monoclinic Ag<sub>7</sub>Au<sub>2</sub> (space group C2/m, #12) / DFT (PBEsol) / D(E) averaged from about 0.4 eV below to about 0.4 eV above E<sub>F</sub>: 0.260 states/eV per atom / highest Γ-point phonon frequency of the simulation cell: 174.6 cm^-1
rhombohedral Br<sub>6</sub>KPb<sub>2</sub>Tl (space group R3, #146), sulfur on the bromine site (site 1 of 2), substituted fraction x = 1/18 / HSE06 hybrid DFT / lattice constant a: 8.013 Å / unit cell dimension c: 20.69 Å / average distance from the dopant site to its 4 nearest neighbors: 2.943 Å / per-atom volume change ΔV/V<sub>0</sub>: -2.044 %
orthorhombic In<sub>4</sub>NP<sub>3</sub> (space group Amm2, #38), neutral indium vacancy defect (next to 4 P), pure-element reservoirs, 32-atom supercell / TM (remark: doubtful: it includes the strain energy of another functional's geometry) / formation energy: 1.64 eV
baddeleyite (O<sub>2</sub>Zr), indium on the zirconium site, substituted fraction x = 1/16 / DFT (PBEsol) (remark: doubtful) / energy of substitution: 7.95 eV
orthorhombic O<sub>4</sub>SnSr<sub>2</sub> (space group Cmce, #64) / TASK / calculated minimum vertical band gap: 4.820 eV; vs observed: optical gap = 4.6 eV (roughly, at an unstated temperature, by optical absorption)
tetragonal CrSi(100) surface (space group P4/nmm, #129), 10.5 Å thick film / DFT (PBEsol) / work function: 4.60 eV; vs observed: CrSi (P213): work function = 3.47 eV (298 K)
monoclinic Cl<sub>6</sub>FeK<sub>2</sub>Ni (space group C2, #5) / DFT (PBEsol) (remark: doubtful: the cell and its end members may not have kept one structure) / E<sub>mix</sub> (ref. KFeCl<sub>3</sub> and KNiCl<sub>3</sub>, both C2/m): -14.84 meV atom⁻¹
trigonal Ga<sub>6</sub>Hf<sub>10</sub>N (space group P-31m, #162) / DFT (PBEsol) / atomic volume: 17.8 Å^3/atom
X1-Lu<sub>2</sub>O<sub>5</sub>Si, hafnium on the lutetium site (site 2 of 2), substituted fraction x = 1/8 / DD-r²SCANH (remark: doubtful: differences from other cells or methods may come from unequal k-meshes, smearings or other settings) / largest local magnetic moment (spin contribution): 0.281 μ_B
tetragonal CdZr(101) surface (space group P4/nmm, #129), 8.7 Å thick film / HISS / D(E) averaged from about 0.2 eV below to about 0.2 eV above E<sub>F</sub>: 0.681 states/eV per atom
orthorhombic ordered Hg<sub>0.4</sub>Zn<sub>0.6</sub>S (space group Imm2, #44) / DFT-LDA (remark: doubtful: it includes the strain energy of another functional's geometry) / formation energy from the elements: -0.64 eV per atom
orthorhombic Cd<sub>2</sub>F<sub>5</sub>K (space group Immm, #71) / SevenNet-0 (machine-learned potential) / lowest optical phonon frequency at Γ (imaginary shown as negative): 26.34 cm^-1